## tetragonal Sr-Ag-Bi compound Sr₂AgBi (space group No. 123)
r2SCAN+rVV10 results
volume: 31.7 Å3/atom

## trigonal Fr₃Cm(PO₄)₂ (space group No. 164)
r2SCAN shifted to the HSE06 gap results
index of refraction at 589 nm for light polarized perpendicular to the c-axis: 1.74
index of refraction along c at a wavelength of 589 nm: 1.71

## Hf4AlC2O (space group P-6m2)
DFT-r2SCAN results
formation energy per atom: -1.33 eV per atom

## Cs2Pa3UO12 (space group R-3m)
DFT-r2SCAN results
volume: 20.3 Å3/atom

## rhombohedral NiBr₃ (nickel bromide) (space group No. 148)
r2SCAN+U+rVV10 results
electric field gradient Vzz at Ni: 0.42 ×10²¹ V/m²
quadrupole asymmetry parameter for nickel: 0.00
size of the Ni NMR quadrupolar coupling CQ: 1.63 MHz
highest Ni NQR frequency: 0.815 MHz
electric field gradient Vzz at Br: -31.8 ×10²¹ V/m²
quadrupole asymmetry parameter for bromine: 0.74

## orthorhombic Sr-Mn-Al compound SrMnAl₄ (space group No. 51)
DFT-r2SCAN results
average Sr Bader charge: 1.26 e
average Mn Bader charge: -2.70 e
average Al Bader charge: 0.36 e

## AuSn5As4 (space group I4/mmm)
DFT-r2SCAN results
incompressibility: 71 GPa

## hexagonal Sr-In-Al-Sn compound Sr₅In₂Al₃Sn (space group No. 187)
DFT-r2SCAN results
bulk resistivity times mean free path along the axis where the product is largest: 44.6 ×10⁻¹⁶ Ω m²

## monoclinic RbK₃In₂Br₆ (rubidium potassium indium bromide) (space group No. 12)
r2SCAN+rVV10 results
mean Rb Bader volume: 28.6 Å³
mean K Bader volume: 21.9 Å³
mean In Bader volume: 32.9 Å³
mean Br Bader volume: 45.3 Å³

## CaMgB2O5 (space group P21/c)
r2SCAN shifted to the HSE06 gap results
zero-frequency electronic refractive index: 1.66
high-frequency dielectric constant ε∞: 2.75
refractive index at 589 nm: 1.67
long-wavelength birefringence: 0.041
birefringence value (Δn) at λ = 589 nm: 0.043
Abbe number: 73

## tetragonal SrMnFeP₂ (strontium manganese iron phosphide) (space group No. 119)
DFT-r2SCAN results
saturation magnetisation μ_0M_s: 0.12 T
degree of spin polarisation at the Fermi energy: 85 %

## rhombohedral CsTl₂TmCl₆ (cesium thallium thulium chloride) (space group No. 146)
r2SCAN+rVV10 shifted to the HSE06 gap results
remark: 4f levels left out
direct optical absorption onset E_onset at 1 μm⁻¹: 5.40 eV
calculated absorption onset relative to the band gap: 0.17 eV
direct optical absorption onset E_onset at 10 μm⁻¹: 5.41 eV
coefficient of direct absorption for 589 nm light: 0.00 per μm
η_max of an ideal 0.5 μm thick solar cell (direct transitions only): 0.0 %

## monoclinic Ca-Ir-Ga compound Ca₈Ir₂Ga (space group No. 12)
DFT-r2SCAN results
minimum calcium–iridium bond distance d_min: 2.92 Å
minimum calcium–gallium bond distance d_min: 3.19 Å

## monoclinic Tl₃Tm₂BiSe₆ (thallium thulium bismuth selenide) (space group No. 12)
r2SCAN+rVV10 results
minimum thulium–selenium bond distance d_min: 2.83 Å
minimum bismuth–selenium bond distance d_min: 2.93 Å
minimum thallium–selenium bond distance d_min: 3.22 Å

## orthorhombic La₂NiSi (lanthanum nickel silicide) (space group No. 38)
DFT-r2SCAN results
Im ε_inter at ħω = 3 eV: 13
Im ε_inter at ħω = 5 eV: 6.4

## monoclinic Ba-Sc-Bi compound Ba₃ScBi₃ (space group No. 14)
r2SCAN+rVV10 results
volume: 42.3 Å3/atom

## tetragonal Ba-In-Sn compound Ba₂In₂Sn₅ (space group No. 123)
DFT-r2SCAN results
5d-projected local density of states at the Fermi level per eV per barium atom: 0.37
5s-projected local density of states at the Fermi level per eV per indium atom: 0.11
5p-projected local density of states at the Fermi level per eV per indium atom: 0.29
5s-projected local density of states at the Fermi level per eV per tin atom: 0.078
5p-projected local density of states at the Fermi level per eV per tin atom: 0.48

## Rb2PbS2 (space group P21/c)
r2SCAN+rVV10 results
n(Rb 4p) per atom summed over filled states: 6.0
barycentre of the filled part of the Rb 4p band referenced to the valence band edge Ev: -10.79 eV
n(Pb 6s) per atom summed over filled states: 1.8
barycentre of the filled part of the Pb 6s band referenced to the valence band edge Ev: -7.11 eV
n(Pb 6p) per atom summed over filled states: 1.9
n(S 3p) per atom summed over filled states: 5.0

## orthorhombic Y-Ag-Al compound Y₂AgAl₃ (space group No. 69)
DFT-r2SCAN results
Im ε_inter at ħω = 0.5 eV: 61
Im ε_inter at ħω = 0.75 eV: 21
Im ε_inter at ħω = 1 eV: 22
Im ε_inter at ħω = 1.25 eV: 25
Im ε_inter at ħω = 1.5 eV: 21
Im ε_inter at ħω = 2 eV: 11

## tetragonal Rh-Ag-Zn compound RhAg₂Zn₅ (space group No. 139)
DFT-r2SCAN results
n(Rh 4d) per atom summed over filled states: 8.9
Rh 4d-band center vs. EF (occupied states): -2.55 eV
n(Ag 4d) per atom summed over filled states: 9.9
Ag 4d-band center vs. EF (occupied states): -5.45 eV
n(Zn 3d) per atom summed over filled states: 10
Zn 3d-band center vs. EF (occupied states): -7.79 eV

## tetragonal Ca₂PdSi₂ (calcium palladium silicide) (space group No. 127)
DFT-r2SCAN results
calculated bandgap energy: 0.00 eV

## AlSiSe3 (space group P-31m)
r2SCAN+rVV10 shifted to the HSE06 gap results
index of refraction at 589 nm for light polarized perpendicular to the c-axis: 3.04
index of refraction along c at a wavelength of 589 nm: 2.55

## monoclinic Li₂Ni₃GaO₈ (lithium nickel gallium oxide) (space group No. 12)
r2SCAN+U results
VBM offset between the two spin channels: 0.95 eV
spin splitting between the conduction band edges: 0.02 eV

## AgMgF6 (space group P-1)
r2SCAN+SOC results
mL(Ag) with the spin axis along [−0.66 1 −0.65]: 0.006 μB
mL(Ag) with the spin axis along [1 0 −0.81]: 0.073 μB

## olivine-type MgAl₂S₄
DFT-HSE06 results
calculated bandgap energy: 4.06 eV
expt.: band gap = 4.33 eV (single crystal, 13 K, optical absorption)

## K6TlF12 (space group R-3)
DFT-r2SCAN results
E_hull: 34 meV/atom
cohesion energy: 3.27 eV per atom
volumetric mass density: 2.99 g/cm^3
ΔEf with SOC: -2.331 eV per atom

## cubic AuCr₄Se₈ (gold chromium selenide) (space group No. 216), Mössbauer hyperfine parameters of 197Au
DFT-r2SCAN results
Au Mössbauer ΔEQ: 0.00 mm/s

## CsCl-type LiHg (space group No. 221)
DFT-r2SCAN results
unscreened free-carrier plasma energy ħω_p: 8.39 eV
lowest plasmon frequency: 5.92 eV
Q_LSP (−ε′/ε″) at 633 nm: 0.99
solar-weighted absorptance of an optically thick sample: 19 %
light transmittance τv of a 10 nm layer: 24 %
average interband ε₂ between 800 and 2500 nm: 13

## Ba2Pd4InSn3 (space group P-4m2)
DFT-r2SCAN results
n(In 5p) per atom summed over filled states: 2.1
In 5p-band center vs. EF (occupied states): -2.71 eV
n(Sn 5s) per atom summed over filled states: 1.5
Sn 5s-band center vs. EF (occupied states): -7.39 eV
n(Sn 5p) per atom summed over filled states: 2.9
Sn 5p-band center vs. EF (occupied states): -2.53 eV

## SrLaZn2 (space group P4/mmm)
DFT-r2SCAN results
net magnetic moment μ: 0.00 μB/atom

## monoclinic Ba₂Sn₂Ge (barium tin germanide) (space group No. 12)
DFT-r2SCAN results
Im ε_inter at ħω = 0.5 eV: 22
Im ε_inter at ħω = 0.75 eV: 27
Im ε_inter at ħω = 1 eV: 21
Im ε_inter at ħω = 1.25 eV: 16
Im ε_inter at ħω = 1.5 eV: 14
Im ε_inter at ħω = 2 eV: 17

## monoclinic Sr₂YAgSe₄ (strontium yttrium silver selenide) (space group No. 10)
r2SCAN+rVV10 results
n(Ag 4d) per atom summed over filled states: 9.9
barycentre of the filled part of the Ag 4d band referenced to the valence band edge Ev: -2.91 eV
n(Y 4d) per atom summed over filled states: 1.7
n(Se 4p) per atom summed over filled states: 5.1
barycentre of the filled part of the Se 4p band referenced to the valence band edge Ev: -2.43 eV